formula & space group & case & theory & result & expt. \\
\hline
intermetallic GdFeAl$_{4}$(001) surface & #51 & - & r2SCAN & surface energy 1.24 J/m2 & - \\
niobium chromium carbide (Nb$_{2}$Cr$_{2}$C$_{3}$) & #12 & - & PBEsol & net magnetic moment 0.00 μB/atom & - \\
defect chalcopyrite ZnAl$_{2}$Te$_{4}$ & - & - & G0W0 from r²SCAN (with r²SCAN's spin-orbit coupling added) & computed least direct gap by G0W0 with spin-orbit coupling 2.77 eV; computed excess of the least direct gap over the band gap by G0W0 with spin-orbit coupling 0.09 eV & - \\
low-temperature Mn$_{4}$Al$_{11}$ & - & - & r2SCAN & volume 14.2 Å³/atom & volume = 14.45 Å³/atom (diffraction) \\
strontium nickel nitride (Sr$_{3}$Ni$_{7}$N$_{4}$) & #71 & - & r2SCAN & shear modulus 42 GPa; Young's modulus 111 GPa & - \\
intermetallic LiLaBi$_{2}$ & #129 & - & r2SCAN & formation energy -0.90 eV/atom & - \\
sodium tin sulfide (Na$_{2}$Sn$_{2}$S$_{5}$) & #15 & - & r²SCAN+rVV10 & net magnetic moment 0.00 μB/atom & - \\
Mo2Mn3Si & P63/mmc & (11-22) surface & r2SCAN & surface energy 2.24 J/m2 & - \\